Calculated properties

Crystal; Symmetry; System; measured; Functional; Volume [Å3/atom]
cubic tin(II) telluride; Pm-3m; -; SnTe (Fm-3m): volume 31.55 Å³/atom (diffraction); MS2; 27.1
orthorhombic Pd3 V1; Fmmm; (001) plane strained biaxially by +1%; unstrained Pd3 V1 (I4/mmm): volume 14.34 Å³/atom (diffraction); MEAM (force field); 14.6